r2SCAN meta-GGA predicts that chalcopyrite MgSiP2 has an ion-clamped dielectric constant (r²SCAN) of 7.71. Measurements on it find an electronic permittivity of 7.423 (single crystal, in the basal plane, ellipsometry). r2SCAN meta-GGA gives ZnAlAsS (R3m, no. 160) an ion-clamped dielectric constant (r²SCAN) of 6.76. r2SCAN meta-GGA predicts that chalcopyrite AgAlSe2 has an ion-clamped dielectric constant (r²SCAN) of 6.10. r2SCAN meta-GGA predicts that TmCuTe2 (R-3m, no. 166) has an ion-clamped dielectric constant (r²SCAN) of 6.58. r2SCAN meta-GGA predicts that GaGeTe3 (P-31m, no. 162) has an ion-clamped dielectric constant (r²SCAN) of 13.93. r2SCAN meta-GGA gives wurtz-stannite Cu2MgSiS4 an ion-clamped dielectric constant (r²SCAN) of 6.05. r2SCAN meta-GGA gives InSbTe3 (R3m, no. 160) an ion-clamped dielectric constant (r²SCAN) of 23.85. r2SCAN meta-GGA gives B6As (R-3m, no. 166) an ion-clamped dielectric constant (r²SCAN) of 7.40. r2SCAN meta-GGA predicts that NaCd2InTe4 (I-42m, no. 121) has an ion-clamped dielectric constant (r²SCAN) of 6.64. r2SCAN meta-GGA predicts that Sr2SiS4 (P2_1, no. 4) has an ion-clamped dielectric constant (r²SCAN) of 4.43. r2SCAN meta-GGA predicts that Al7BN8 (Cm, no. 8) has an ion-clamped dielectric constant (r²SCAN) of 4.34. r2SCAN meta-GGA predicts that spinel ZnGa2O4 (Fd-3m) has an ion-clamped dielectric constant (r²SCAN) of 3.85. Measurements on ZnGa2O4 (Fd-3m) find an electronic permittivity of 3.78 (single crystal, infrared ellipsometry). r2SCAN meta-GGA gives ZnGa4As4S (R3m) an ion-clamped dielectric constant (r²SCAN) of 9.98. r2SCAN meta-GGA gives ZnSc2O4 (Fd-3m, no. 227) an ion-clamped dielectric constant (r²SCAN) of 4.15. r2SCAN meta-GGA predicts that K2BaO2 (P-3m1, no. 164) has an ion-clamped dielectric constant (r²SCAN) of 3.32. r2SCAN meta-GGA predicts that langbeinite-type Cs2Ca2Be3F12 has an ion-clamped dielectric constant (r²SCAN) of 1.99.